Compound	Space group	Theory	Remark	Result	experimental value
BaBiTe3	P4/nmm	r2SCAN, for the best-conducting or the mean polarisation	-	lowest plasmon resonance energy (max-conductivity or avg. polarization) 13.15 eV	-
ytterbium nickel nitride (YbNiN)	P42/mmc	DFT (r2SCAN)	-	ρ_calc 9.75 g/cm^3; signed distance to the hull of all other phases (positive above) 88 meV atom⁻¹; E_coh per atom 4.78 eV atom⁻¹; N(EF) 0.94 per eV per atom	-
Li-Pt-Bi compound LiPtBi	F-43m	anisotropic Eliashberg theory in PBEsol	-	superconducting transition temperature from anisotropic Eliashberg theory 1.2 K	-
Zr-Tc-Hg compound Zr3Tc2Hg	P4/mmm	DFT (r2SCAN)	-	formation enthalpy -0.40 eV atom⁻¹	-
LiScB2C2	Cmc21	DFT (r2SCAN)	-	magnetic moment per atom 0.00 Bohr magnetons per atom	-
body-centered tetragonal boron nitride	-	r2SCAN+D4	-	computed energy gap 5.35 eV	BN (phase not stated): band gap 6.4 eV (300 K, indirect)
PtRhSBr5	P-1	r2SCAN+rVV10	-	computed energy gap 0.91 eV	-
NbPS	Immm	r2SCAN+rVV10, from the Fermi surface	-	⟨ħω_p⟩ 2.67 eV	-
K2Si4O9	C2	DFT (r2SCAN)	without LO-TO splitting	highest-frequency Γ mode without LO–TO splitting 1237 1/cm	K2Si4O9 (P-1): highest zone-centre phonon 1154 cm⁻¹ (powder, micro-Raman)
Pd-Ga compound PdGa	Pm-3m	r2SCAN, for the best-conducting or the mean polarisation	-	lowest plasmon resonance energy (max-conductivity or avg. polarization) 13.32 eV	-
sodium samarium titanium oxide (NaSmTiO4)	P4/nmm	DFT (r2SCAN)	without LO-TO splitting	highest-frequency Γ mode without LO–TO splitting 901 1/cm	-
WSeS	P-3m1	r2SCAN+rVV10, without spin-orbit coupling, averaged at 300 K	-	average hole effective mass 0.83 m0	-